{"formula": "IrWO4", "sg": "I4_1md, No. 109", "xc": "AM05", "net magnetic moment [μB per atom]": 0.00}
{"formula": "wurtzite beryllium monoxide", "case": "+6.75% shear strain between [1-100] and [11-20]", "xc": "PBEsol+D3(BJ)", "static dielectric constant": 7.0, "experimental value": "unstrained BeO (P63mc): static permittivity 7 (ceramic, at 1 MHz)"}
{"formula": "Ta3NbCN3", "sg": "Pm, No. 6", "xc": "DFT-HSE06", "calculated band gap [eV]": 0.00}
{"formula": "MgMn3SeSTe2", "sg": "Pm, No. 6", "case": "on the lattice of MgCd3SeSTe2", "xc": "MACE-MPA-0 (machine-learned potential)", "lowest optical phonon at the zone centre (negative if imaginary) [cm⁻¹]": 48.22}
{"formula": "ordered Sn0.125Ge0.125Si0.75", "sg": "P-42m, No. 111", "case": "-1.2% biaxial strain in the (001) plane", "xc": "DFT-HSE06", "calculated band gap [eV]": 0.57}
{"formula": "Ni2AgIn", "sg": "P4/mmm, No. 123", "xc": "DFT-HSE06", "elastic constant C33 [GPa]": 168.5, "elastic constant C44 [GPa]": 88.45, "Poisson's ratio (Hill average)": 0.317, "longitudinal speed of sound in a polycrystal [km/s]": 4.633, "transverse speed of sound in a polycrystal [km/s]": 2.399, "elastic Debye temperature [K]": 328.5}
{"formula": "AlAgCu2", "sg": "P2/m, No. 10", "case": "on the lattice of NiAgCu2", "xc": "DFT-HSE06", "calculated band gap [eV]": 0.00}
{"formula": "Mg2V2O7", "sg": "C2/m", "xc": "DFT-PBEsol", "hole mass (harmonic mean over directions) [m_e]": 1.971, "shear modulus (Hill average) [GPa]": 44.32, "Young's modulus (Hill average) [GPa]": 117.6, "Poisson's ratio (Hill average)": 0.327, "longitudinal speed of sound in a polycrystal [km/s]": 7.239}
{"formula": "RbLiZnF6", "sg": "P312, No. 149", "case": "-0.75% uniaxial strain along [0001]", "xc": "DFT (LDA)", "volume [Å³ per atom]": 13.7}
{"formula": "ordered In0.25Ga0.75P0.25Sb0.75", "sg": "Cm, No. 8", "xc": "TPSS", "density of states within about 0.2 eV of the Fermi level [states/eV per atom]": 0.411}
{"formula": "InGa5AlP7", "sg": "R3m, No. 160", "xc": "PET-MAD-S 1.6 (machine-learned potential)", "bulk modulus [GPa]": 76}
{"formula": "cadmium metastannate", "sg": "P2_1/m, No. 11", "xc": "DFT-PBEsol", "elastic Debye temperature [K]": 308.7}
{"formula": "ordered Ba0.5Sr0.5CuSF", "sg": "P4mm, No. 99", "case": "+1.2% shear strain between [110] and [001]", "xc": "DFT-r2SCAN", "calculated smallest direct gap [eV]": 2.022}
{"formula": "Sr2AgAuO4", "sg": "C2/m, No. 12", "case": "+1% biaxial strain in the (100) plane, other dimensions held", "xc": "DFT-HSE06", "calculated band gap [eV]": 1.94}
{"formula": "lithium metagermanate", "sg": "Cc, No. 9", "xc": "DFT-r2SCAN", "volume [Å³ per atom]": 10.5, "experimental value": "Li2GeO3 (Cmc21): volume 10.66 Å³/atom (diffraction)"}
{"formula": "Ag2InCl3", "sg": "Immm, No. 71", "xc": "HSEsol", "calculated band gap [eV]": 2.99}
{"formula": "ZrSeTe", "sg": "P3m1, No. 156", "xc": "r²SCAN+D3(BJ)", "density of states within about 0.4 eV of the Fermi level [states/eV per atom]": 0.192}
{"formula": "TiV2S3Se3", "sg": "P3m1, No. 156", "xc": "rVV10", "volume [Å³ per atom]": 20.0}
{"formula": "plumbous oxide", "sg": "P6_3/mmc, No. 194", "xc": "B1WC", "volume [Å³ per atom]": 16.9, "experimental value": "PbO (P4/nmm): volume 19.63 Å³/atom (78 K, diffraction)"}
{"formula": "hafnium(IV) telluride", "sg": "P6_3mc, No. 186", "case": "at 3 GPa", "xc": "r²SCAN+D3(BJ)", "lowest optical phonon at the zone centre (negative if imaginary) [cm⁻¹]": 24.24}
{"formula": "Sn7Ge3PbSi", "sg": "P3m1", "xc": "DFT-r2SCAN", "density of states within about 0.4 eV of the Fermi level [states/eV per atom]": 0.073}
{"formula": "YNi3Ga2", "sg": "Cmmm", "xc": "DFT-PBEsol", "formation energy [eV per atom]": -0.56}
{"formula": "NiSnSb", "sg": "R-3m, No. 166", "xc": "SCAN", "density of states within about 0.2 eV of the Fermi level [states/eV per atom]": 0.485}
{"formula": "WIrNiSi3", "sg": "Pmm2, No. 25", "xc": "PBEsol+DMFT", "calculated band gap [eV]": 0.00}